First-principles data

Ta5W4Mo intermetallic [P4/mmm], zirconium substitutional on tantalum (Zr_Ta) (site 3 of 3), 1 in 20 / r2SCAN meta-GGA / unit-cell parameter a 3.229 angstrom / unit-cell parameter c 16.15 angstrom / ⟨d⟩ from the doped site to its 8 NNs 2.827 angstrom / change in average atomic volume 0.483 %
LaTiO3 (lanthanum titanium oxide) [C2/m], (001) facet, 5.8 Å film / HSE06 hybrid DFT / calculated band gap 0.55 eV; vs experimental value: bulk LaTiO3 (Pnma): band gap = 0.2 eV (300 K, optical conductivity)
Sn2HfGeO8(010) surface [Cmmm], 10.0 Å film / LAK / IP 7.47 eV
Pd6ZnBi intermetallic [P4/mmm], neutral vacant zinc site (Va_Zn), 32-atom cell / r2SCAN meta-GGA / average outward displacement of the defect's nearest neighbors 0.003 angstrom / maximum host-atom displacement 0.123 angstrom
Sc4CBi2 [I4/mmm] / DFT (PBEsol) (remark: doubtful: it relaxed to a cell whose proportions differ from the given one's by over 8%) / calculated band gap 0.00 eV
Y4ZnGa3 intermetallic [Imm2], (010) facet, 10.7 Å film / MACE-MPA-0 (machine-learned potential) / surface energy per unit area 1.21 J m-2
Fe4PdNi5 intermetallic [Pmmm] / SevenNet-l3i5 (machine-learned potential) / Voigt–Reuss–Hill shear modulus 65.04 GPa / VRH Young's modulus 177.4 GPa / VRH Poisson's ratio 0.363 / polycrystalline longitudinal elastic wave velocity vl 5.846 km/s / vt (polycrystal) 2.708 km/s / Debye temperature derived from elastic moduli 400.4 K
VPd2 intermetallic [Immm], (100) facet, 6.7 Å film / HLE17 / electronic DOS in a window of about ±0.2 eV centered on the Fermi energy 0.814 states/eV per atom / spin polarization near the Fermi level 51.39 % / largest local magnetic moment (spin contribution) 2.717 μB
MnFe2Pd3Ni3 intermetallic [R32] / DFT (PBEsol) / formation energy per atom 0.03 eV per atom
Co3Sn2 intermetallic [R-3m], neutral cobalt-on-tin antisite (Co_Sn) (6-fold site), 30-atom cell / DFT (PBEsol) / electronic DOS in a window of about ±0.4 eV centered on the Fermi energy 1.297 states/eV per atom / spin polarization near the Fermi level -43.24 % / net spin magnetisation per cell 12.62 μB / largest local magnetic moment (spin contribution) 1.900 μB
CuZn2Al [I4/mmm], (100) surface, 7.5 Å film / HSE06 hybrid DFT (remark: doubtful) / electronic DOS in a window of about ±0.2 eV centered on the Fermi energy 0.410 states/eV per atom
CuCo2Ge2 (copper cobalt germanide) [P2/c], indium substitutional on germanium (In_Ge) (9-fold site), 1 in 12 / r²SCAN+rVV10 / electronic DOS in a window of about ±0.4 eV centered on the Fermi energy 0.472 states/eV per atom / spin polarization near the Fermi level -6.03 % / net spin magnetisation per cell 5.277 μB / largest local magnetic moment (spin contribution) 0.848 μB